First-principles data

InSb3STe5 in Cm, 2D form, 3 layers by PBEsol+D3 (remark: doubtful: the gap is so narrow that the bands may be crossed or inverted) -> calculated minimum direct energy gap 0.329 eV
Ba4As2O in I4mm by N12-SX -> calculated minimum direct energy gap 1.222 eV
K2PdF4 in C2/m, (110) surface, 10.0 Å film by LDA -> calculated minimum direct energy gap 2.015 eV
YScInN3 in Pmmn, (0 1 0) facet, 7.1 Å film by HSE06 -> calculated minimum direct energy gap 2.503 eV
MgCuInTe3 in Cm, (010) surface, 8.9 Å film by HSE06 -> calculated minimum direct energy gap 2.092 eV
LaCN2F in P2_1/m, (1 1 0) facet, 9.4 Å film by HISS -> calculated minimum direct energy gap 5.040 eV
AgInS2 in Pmn21, (100) surface, 10.3 Å film by PBEsol -> calculated minimum direct energy gap 0.839 eV; vs experiment: bulk AgInS2 (tetragonal chalcopyrite, I-42d): band gap = 1.87 eV
Mo3Al8 in C2/m by HSE06 (remark: doubtful) -> calculated minimum direct energy gap 0.555 eV
LaPdP in P6_3/mmc, (11-20) facet, 4.2 Å film by HSE06 -> calculated minimum direct energy gap 1.176 eV
Mg2Al2S3Te2 in P-3m1, 2D form, 1 layer by HSE06+D3 -> calculated minimum direct energy gap 3.886 eV
MoTe2 in P-6m2, 2D form, 2 layers by HSE06 -> calculated minimum direct energy gap 1.475 eV, directionally averaged hole effective mass (harmonic mean) 0.555 m₀; vs experiment: MoTe2 (P63/mmc): smallest direct gap = 1.06 eV (roughly, as the A exciton's energy, at an unstated temperature, by spectroscopic ellipsometry, on exfoliated multilayer flakes)
BeAg2SnS4 in I-4, (100) surface, 14.1 Å film by HISS -> calculated minimum direct energy gap 2.937 eV